DFT (LDA) predicts that Pd (Fm-3m, #225) has an electronic DOS in a window of about ±0.2 eV centered on the Fermi energy of 2.144 states/eV per atom and an average Fermi velocity of 2.971 10⁵ m/s.

DFT (r2SCAN) gives a neutral Nb-site vacancy (site 2 of 4) in Nb₄WCN₄ (P3m1, #156) (40-atom cell, μi = μi(pure element)) an E_f of 3.79 eV.

DFT (PBE) predicts that As substituting for S in greenockite (CdS) (1 out of 18) has a total spin moment ms of the cell of 1 μB and a maximum atom-resolved spin moment of 0.242 μB.

PET-OMat-S (machine-learned potential) gives Ni₂PAsS₂ (P2₁, #4) (remark: without LO-TO splitting) an ω_max(Γ) of 386 cm^-1.

PBE+D3(BJ) predicts that Pb substituting for Sb in SbVS4 (P-6m2) (1 in 4) has an electronic DOS in a window of about ±0.4 eV centered on the Fermi energy of 0.579 states/eV per atom, a DOS spin polarization near EF of -10.74 % and a maximum atom-resolved spin moment of 0.461 μB.

DFT (r2SCAN) predicts that Sb substituting for Si in LuScSi2O7 (C2) (1 in 8) (remark: doubtful) has a theoretical largest energy gap near the Fermi level of 2.066 eV.

DFT (PBE) gives HgZrS3 (R-3c) an atomic volume of 23.0 Å3/atom.

DFT (PBE) predicts that N substituting for O in CaPd3O4 (Pm-3n) (1 in 16) (remark: doubtful) has an electronic DOS in a window of about ±0.4 eV centered on the Fermi energy of 0.248 states/eV per atom.

DFT (r2SCAN) predicts that Se substituting for As (site 3 of 4) in GaAl₅As₆ (Pmm2, #25) (1 out of 24) (remark: doubtful) has a substitutional energy of 0.59 eV.

DFT (r2SCAN) gives SrZn₂Sb₂ (P-3m1, #164) an electronic DOS in a window of about ±0.4 eV centered on the Fermi energy of 0.032 states/eV per atom.

DFT (PBE) gives a neutral Ta vacancy in TaNbO5 (Cm) (28-atom cell) (remark: doubtful) a total spin moment ms of the cell of 5.002 μB and a maximum atom-resolved spin moment of 1.198 μB.

DFT (PBEsol) predicts that the (110) surface plane of FeNi₃B₂ (Fmm2, #42) (5.4 Å thick) (remark: not the ground state) has a workfunction of 4.73 eV.

MS2 predicts that KLiTaNbO6 (F-43m) (remark: doubtful: it includes the strain energy of another functional's geometry) has an E_f of -2.56 eV atom⁻¹.

PBE+D3 predicts that a two-dimensional structure of alpha-SnO (1-layer) (remark: doubtful: it includes the strain energy of another functional's geometry) has an E_f of -1.20 eV atom⁻¹.

DFT (r2SCAN) predicts that the (11-20) surface plane of ordered Ga₀.₈Al₀.₂As (R3m, #160) (8.1 Å thick) has a theoretical smallest direct gap of 1.603 eV. Experimentally, Ga0.8Al0.2As (alloy, F-43m) has a band gap of 1.76 eV (film, low temperature, -400 mV bias, photocurrent onset).

DFT (PBEsol) predicts that wurtzite InN has an atomic volume of 15.8 Å3/atom. When it is measured, the volume is 15.39 Å³/atom (diffraction).

DFT (PBEsol) predicts that Zn substituting for Al in GaAlNAs (P3m1, #156) (x_Zn = 11.1%) has an electronic DOS in a window of about ±0.4 eV centered on the Fermi energy of 0.110 states/eV per atom.

DFT (r2SCAN) gives a neutral N vacancy (next to 5 Hf and 1 Ti) in Hf2Ti3N5 (I4/mmm) (50-atom cell) an average nearest-neighbor outward relaxation at the defect site of 0.017 Å and a max. displacement of host atoms of 0.058 Å.

DFT (PBEsol) gives the (11-20) surface plane of PtCuAl₄ (R-3m, #166) (6.2 Å thick) a workfunction of 4.54 eV.

BLYP gives In substituting for Si (site 5 of 5) in ordered Si₀.₅Sn₀.₅ (Cm, #8) (1 out of 15) (remark: doubtful: it includes the strain energy of another functional's geometry) a substitutional energy of 0.14 eV.

DFT (PBEsol) predicts that the (100) surface plane of marcasite-type RuP₂ (Pnnm, #58) (12.8 Å thick) has an average nearest-neighbor distance of 2.252 Å, a separation of the film's two opposite outermost atomic planes of 11.80 Å and a min. internuclear distance of 2.207 Å.

DFT (PBE) gives ordered K₀.₅Rb₀.₅MnF₃ (Fm-3m, #225) (remark: not the ground state) a maximum atom-resolved spin moment of 4.214 μB and an enthalpy of mixing ΔH_mix from the Pm-3m end members RbMnF₃ and KMnF₃ of 0.788 meV per atom.

revPBE predicts that the (0001) surface plane of Li₃Ga₂ (R-3m, #166) (13.8 Å thick) (remark: doubtful) has an electronic DOS in a window of about ±0.2 eV centered on the Fermi energy of 0.369 states/eV per atom.

MACE-MPA-0 (machine-learned potential) gives ordered InAl₀.₅Ga₀.₅S₃ (R3, #146) an atomic volume of 20.3 Å3/atom.

DFT (PBEsol) gives a neutral Ga-site vacancy (site 2 of 5) in ordered AuGa₁.₇₅Al₀.₂₅ (Amm2, #38) (24-atom cell, μi = μi(pure element)) an E_f of 1.22 eV.

PET-MAD-S 1.6 (machine-learned potential) predicts that Bi substituting for Sb in anti-Th3P4-type La₄Sb₃ (1 out of 12) has a substitutional energy of 0.45 eV.

PBE+D3(BJ) gives a two-dimensional structure of ordered ZrSe₁.₅S₁.₅ (Pm, #6) (1-layer) an average nearest-neighbor distance of 2.421 Å, a distance between the outermost atomic planes of 6.271 Å, a cell length a of 3.677 Å and a lattice parameter b of 5.265 Å.

DFT (PBEsol) predicts that the (11-20) surface of 2H-CuInO2 (P63/mmc) (8.3 Å film) has an electron affinity χ of 4.27 eV.

DFT (r2SCAN) gives neutral interstitial Cu in ordered Si₀.₅Ge₂.₅N₄ (Pm, #6) (28-atom cell, μi = μi(pure element)) an E_f of 3.73 eV.

PBEsol+D3(BJ) gives the (11-20) surface plane of CuPt-ordered In₀.₅Ga₀.₅P (R3m, #160) (6.1 Å thick) an electron affinity χ of 4.79 eV.

PBE+D3(BJ) predicts that a neutral C-site vacancy in wurtzite SnC (P6₃mc, #186) (supercell of 36 atoms, under tin-rich conditions) (remark: doubtful: it includes the strain energy of another functional's geometry) has an E_f of 2.19 eV.

DFT (PBE) predicts that the (100) surface of Mn2FeSn (Ama2) (8.6 Å film) (remark: doubtful) has a surface energy σ of 1.45 J/m2.